DFT-HSE06 predicts that neutral interstitial oxygen in ZnPd2CoSc4 in R-3m (periodic cell with 32 atoms) has a DOS within ~0.4 eV of E_F of 0.449 states/eV per atom. DFT-HSE06 gives a silver-on-copper substitution (site 3 of 3) in Cu6Pd in R-3m (1 out of 24) a DOS within ~0.4 eV of E_F of 0.227 states/eV per atom. DFT-PBEsol predicts that a neutral vacant titanium site (site 2 of 3) in Ti5NbSi6 in Immm (periodic cell with 24 atoms) (remark: doubtful: the average over energy may be far from the value at the Fermi level itself, and can even change the other way) has a DOS within ~0.4 eV of E_F of 0.610 states/eV per atom. DFT-PBEsol predicts that a neutral Fe vacancy (site 2 of 3) in Fe3Co in I4/mmm (32-atom cell) has a DOS within ~0.4 eV of E_F of 0.840 states/eV per atom, a spin polarisation near the Fermi level of -4.23 %, a total spin moment m_s of the cell of 70.15 μB and a max. atomic spin moment m_s of 2.602 μB. DFT-PBEsol gives a phosphorus-on-tellurium substitution in InLa5Te4 in I4/m (1 out of 16) a DOS within ~0.4 eV of E_F of 0.541 states/eV per atom. DFT-PBEsol predicts that CaLa2Pt2 in P4/mbm has a DOS within ~0.4 eV of E_F of 0.799 states/eV per atom. TM gives a neutral vacant zirconium site in ordered Hf0.5Zr0.5Ni2 in F-43m (periodic cell with 24 atoms) a DOS within ~0.4 eV of E_F of 0.822 states/eV per atom. DFT-r2SCAN gives a copper-on-nickel substitution (site 1 of 3) in Ni3PtCoFe3 in Fmmm (Cu doping level: 16.7%) a DOS within ~0.4 eV of E_F of 0.668 states/eV per atom, a spin polarisation near the Fermi level of -60.38 % and a max. atomic spin moment m_s of 3.061 μB. optB86b-vdW predicts that a neutral Sr vacancy in SrRhGe3 in I4mm (25-atom cell) has a DOS within ~0.4 eV of E_F of 0.473 states/eV per atom. DFT-r2SCAN predicts that a neutral vacant platinum site in Zn3NiPt2La3 in P-62m (periodic cell with 27 atoms) has a DOS within ~0.4 eV of E_F of 0.672 states/eV per atom. DFT-r2SCAN gives neutral interstitial nitrogen in AlPd5Sc2 in Pbam (periodic cell with 32 atoms) a DOS within ~0.4 eV of E_F of 0.384 states/eV per atom. r²SCAN+SOC gives PtLa4SeTeS in Imma a DOS within ~0.4 eV of E_F of 0.672 states/eV per atom. Experiment gives FeGe (P6/mmm) an ordered moment of 1.6 μB (single crystal, for Fe, 4.2 K, single-crystal neutron diffraction). DFT-HSE06 gives hexagonal FeGe a DOS within ~0.4 eV of E_F of 0.335 states/eV per atom, a spin polarisation near the Fermi level of 4.19 % and a max. atomic spin moment m_s of 2.616 μB. DFT-r2SCAN gives Sr2IrZn7 in P-4m2 a DOS within ~0.4 eV of E_F of 0.439 states/eV per atom. DFT-r2SCAN predicts that CaAu2In in P63/mmc has a DOS within ~0.4 eV of E_F of 0.369 states/eV per atom. r²SCAN+SOC predicts that Ag substituting for In (11-fold site) in CaPtIn5 in P4/mmm (1 in 20) has a DOS within ~0.4 eV of E_F of 0.313 states/eV per atom. DFT-PBEsol predicts that a bismuth-on-antimony substitution (4-fold site) in Cu4Ba2GeSb3 in C222 (1 out of 9) has a DOS within ~0.4 eV of E_F of 0.345 states/eV per atom. SCAN+rVV10 gives Al5W in P6322 a DOS within ~0.4 eV of E_F of 0.195 states/eV per atom. MS0 gives YLaS2 in R-3m a DOS within ~0.4 eV of E_F of 0.462 states/eV per atom. DFT-PBEsol predicts that Pd9Co19Fe2 in P321 (far configuration) has a DOS within ~0.4 eV of E_F of 0.986 states/eV per atom, a spin polarisation near the Fermi level of -59.64 %, a total spin moment m_s of the cell of 40.65 μB, a max. atomic spin moment m_s of 2.927 μB and a pair interaction energy (negative = attractive) of 0.030 eV. DFT-PBEsol gives La9Ga4 in I4/m a DOS within ~0.4 eV of E_F of 1.082 states/eV per atom. r²SCAN+rVV10 gives Ru2MgGe2 in P4/mbm a DOS within ~0.4 eV of E_F of 0.351 states/eV per atom. DFT (LDA) predicts that a sulfur-on-nitrogen substitution (site 1 of 2) in AlZr4N3 in P63/mmc (1 out of 18) has a DOS within ~0.4 eV of E_F of 0.293 states/eV per atom. DFT-HSE06 predicts that CuRu2Nb in P4/mmm has a DOS within ~0.4 eV of E_F of 0.620 states/eV per atom. HSE06+D3(BJ) predicts that P substituting for Te (next to 3 Hf) in Hf2TaSe4Te2 in P3m1 (1 in 8) has a DOS within ~0.4 eV of E_F of 0.251 states/eV per atom. vdW-DF gives a neutral vacant iridium site (next to 4 Al and 7 Cu) in Al3Cu3Ir2 in P3m1 (periodic cell with 32 atoms) a DOS within ~0.4 eV of E_F of 0.381 states/eV per atom. DFT (LDA) gives HfTe in P-6m2 a DOS within ~0.4 eV of E_F of 0.220 states/eV per atom. DFT-r2SCAN gives neutral antisite hafnium on the titanium sublattice in Ti2Hf3Sb3 in P63/mcm (periodic cell with 32 atoms) a DOS within ~0.4 eV of E_F of 0.768 states/eV per atom. r²SCAN+SOC gives a zinc-on-gold substitution in Ga2AuPd2 in P4/mbm (1 out of 6) (remark: doubtful) a DOS within ~0.4 eV of E_F of 0.254 states/eV per atom. DFT-HSE06 predicts that Sn substituting for Al (5-fold site) in Ca2Pt4Al3Si in P-4m2 (1 in 12) has a DOS within ~0.4 eV of E_F of 0.376 states/eV per atom. HSE12s gives neutral interstitial gallium in Ga4NAs3 in Amm2 (periodic cell with 32 atoms) a DOS within ~0.4 eV of E_F of 0.076 states/eV per atom. DFT-r2SCAN predicts that a neutral vacant molybdenum site in Pd9MoMg2 in P4/mmm (periodic cell with 48 atoms) has a DOS within ~0.4 eV of E_F of 0.820 states/eV per atom.